Computed values

Crystal	Space group	System	observed	Theory	Remark	Result
D023 Pd3In	-	under uniaxial strain of +0.5% in the [001] direction	-	r2SCAN-L	-	calculated band gap 0.0 eV
Li3MgRe2Pd18	I4mm	-	-	SevenNet-0 (machine-learned potential)	-	cell volume per atom 15 Å^3/atom
TaNbTe	P4mm	-	-	rVV10	-	DOS within ~0.2 eV of E_F 0.789 states/eV per atom; modulus of rigidity (Hill average) 25.89 GPa; Young's modulus (Voigt–Reuss–Hill average) 68.87 GPa; c11 167.3 GPa; c12 72.44 GPa; c13 38.24 GPa
C14H12CoN2O10	P-1	at 4 GPa	-	r2SCAN+rVV10	doubtful	maximum local spin moment 2.665 μB
Cu3PSe4	Pmn21	under uniaxial strain of +1% in the [100] direction	unstrained Cu3PSe4 (Pmn21): band gap = 1.35 eV (optical band gap)	evGW0@r2SCAN	doubtful: the result may owe much to the strain of another method's geometry	calculated minimum direct energy gap 0.681 eV
HgCd2S2Se	P3m1	-	-	HSE06	-	calculated band gap 1.0 eV
ScIrCo2	P4/mmm	-	-	r2SCAN	doubtful: a missing or small moment may come from starting with too little spin, or none	DOS within ~0.2 eV of E_F 1.241 states/eV per atom; average Fermi velocity 2.978 10⁵ m/s
PbPo	F-43m	-	-	r2SCAN	-	effective mass of electrons 0.49 m_0
In3AlN2As2	Pmm2	-	-	PBEsol	-	DOS within ~0.2 eV of E_F 0.209 states/eV per atom
Mg2SiO4	P-3m1	(0001)-plane biaxial strain: -2.4%, cell clamped out of plane	-	PBEsol	-	orientationally averaged effective hole mass (harmonic average) 3.309 m_0; average in-plane normal stress (+ tensile, − compressive) -7.079 GPa
W4AgRhAl6	P-3m1	-	-	PBEsol	-	DOS within ~0.4 eV of E_F 0.368 states/eV per atom
LaIr2GaSi	I4mm	-	-	r2SCAN	-	ΔE_f -1.0 eV/atom
Rb2Ag2HfTe4	C2/m	+2% isotropic strain within the (001) plane	-	PBEsol	-	E_strain 4.440 meV atom⁻¹; average in-plane normal stress (+ tensile, − compressive) 1.141 GPa
Ag12Sn2BiAs	I4/mmm	-	-	MACE-MPA-0 (machine-learned potential)	-	modulus of rigidity (Hill average) 15.07 GPa; Young's modulus (Voigt–Reuss–Hill average) 42.14 GPa; c11 88.85 GPa; c12 54.77 GPa; c13 62.45 GPa; c33 83.38 GPa
SnMoS4	-	sheet	-	HSE06	-	conduction band minimum below the vacuum level 5.8 eV
Sr2Zn2SiGe	P-6m2	-	-	PBEsol	-	DOS within ~0.2 eV of E_F 0.246 states/eV per atom
BaPdRuGe2	I-4m2	-	-	r2SCAN	-	DOS within ~0.2 eV of E_F 0.285 states/eV per atom
HfGeSi2O8	P3	-	-	r2SCAN	-	cell volume per atom 19 Å^3/atom
Cu3CS4	I-42m	-	-	PET-OMat-S (machine-learned potential)	-	c44 48.42 GPa; Poisson's ratio from the Hill-averaged bulk and shear moduli 0.329; speed of sound (longitudinal, polycrystalline) 5.809 km s⁻¹; v_t (polycrystal) 2.935 km s⁻¹; Θ_D (elastic) 392.2 K
Ni2AuCuSn4	P-3m1	-	-	AM05	-	cell volume per atom 18 Å^3/atom
MgLu2SiSe6	R-3	-	-	PBEsol	-	orientationally averaged effective hole mass (harmonic average) 0.191 m_0
La2Cu2PbSn	P-6m2	-1.6% isotropic strain within the (0001) plane	-	LDA	-	DOS within ~0.2 eV of E_F 0.398 states/eV per atom; E_strain 6.046 meV atom⁻¹; average in-plane normal stress (+ tensile, − compressive) -2.595 GPa
V2P	Pnma	-	-	PBEsol	-	cell parameter a 6.140 Å; unit cell dimension b 3.239 Å; unit-cell edge length c 7.501 Å; density 5.915 g/cm^3; mean NN distance 2.350 Å
InAl3BAs5	R3m	-	-	B3LYP	-	calculated band gap 0.7 eV